Computed values

| crystal | space group | theory | remark | calculated band gap [eV] | measured |
|---|---|---|---|---|---|
| ZnAlSbTe | R3m | evGW0 | - | 2.38 | - |
| Ba3WN4 | Pbca | DFT-HSE06 | - | 2.93 | - |
| MnPa4O10 | I4/m | r²SCAN+U | - | 0.00 | - |
| Pb3GeO8 | Immm | DFT-r2SCAN | - | 0.00 | - |
| Mg2Ge3O8 | P63mc | DFT-HSE06 | - | 4.76 | - |
| Zn2SiSe4 | I-42m | DFT-HSE06 | - | 3.23 | - |
| BaSiN2 | Cmce | G0W0 with spin-orbit coupling | - | 4.64 | band gap = 4.1 eV (powder, diffuse reflectance) |
| Sm4SnS2 | Cmcm | DFT-r2SCAN | 4f levels left out | 0.00 | - |
| CdWN2 | P63mc | r²SCANh | - | 0.00 | - |
| PtGaSn | F-43m | DFT-r2SCAN | - | 0.00 | - |
| CaBi2Se4 | R-3m | DFT-HSE06 | - | 1.50 | - |
| chalcopyrite LiGaTe2 | - | DD-r²SCANH with spin-orbit coupling | - | 2.56 | band gap = 2.31 eV (chalcopyrite) |
| Sb2Te2S | R-3m | HSE06+D3 | - | 0.14 | - |
| Ca3MoO6 | P21/c | r²SCANh | - | 3.63 | - |
| Ca2PF | R-3m | DFT-HSE06 | - | 1.98 | - |
| Rb2SnAs2 | Ibam | evGW0 | - | 2.07 | - |